First-principles data

1. CdMgS3Zn in P3m1: DFT-PBEsol conduction-band effective mass 0.18 m0
2. zinc blende SZn: PET-MAD-S 1.6+D3(BJ) (machine-learned potential) ΔE (vs. P63/mmc phase) -278.3 meV atom⁻¹
3. O9Pb3SnTi2 in P4/mmm: HSEsol calculated energy band gap 2.90 eV
4. GeTiO4 in Cmmm: DFT-r2SCAN average volume per atom 10.0 Å3/atom
5. Li2SnO2 in P-3m1: DFT-PBEsol average volume per atom 11.4 Å3/atom
6. GeInO7ScSi in C2, C2 chemical order, 100% hetero-pairs: SevenNet-l3i5 (machine-learned potential) average volume per atom 12.6 Å3/atom
7. W3VS4Se4 in P-6m2: PBE+D3(BJ) average volume per atom 18.3 Å3/atom
8. MoN2Ti in P63/mmc: revPBE electronic density of states near the Fermi level (within about 0.2 eV) 0.594 states/eV per atom
9. HfO6Pb2Ti in I4/m: DFT-r2SCAN (remark: doubtful) hole eff. mass (directional harmonic avg.) 0.682 m0
10. rutile F2Ni in P42/mnm: DFT (LDA) total magnetic moment per atom 0.00 μB/atom
11. Ge2S2SeSn2Te in Pm, +1.6% uniaxial strain parallel to [001]: DFT (LDA) hole eff. mass (directional harmonic avg.) 0.393 m0
12. C2N3Nb3Ta2 in Amm2, under biaxial strain of +2% in the (001) plane, other dimensions fixed: RPBE electronic density of states near the Fermi level (within about 0.2 eV) 0.525 states/eV per atom
13. orthorhombic GeNi in Pnma, under biaxial strain of -2.4% in the (100) plane, other dimensions fixed: DFT-PBEsol electronic density of states near the Fermi level (within about 0.2 eV) 0.279 states/eV per atom, mean in-plane normal stress in the tension-positive convention -9.188 GPa
14. Al2O6PbTi in P4/mmm, 2.5 GPa: SevenNet-l3i5 (machine-learned potential) average volume per atom 10.0 Å3/atom
15. ScZn2 in I4/mmm: revTPSS electronic density of states near the Fermi level (within about 0.2 eV) 0.720 states/eV per atom, mean carrier speed at the Fermi energy 4.489 10⁵ m/s
16. gray antimony (Sb), +2% uniaxial strain parallel to [11-20]: DFT-PBEsol average volume per atom 30.0 Å3/atom [expt.: unstrained Sb (R-3m): volume 29.96 Å³/atom (4 K, diffraction)]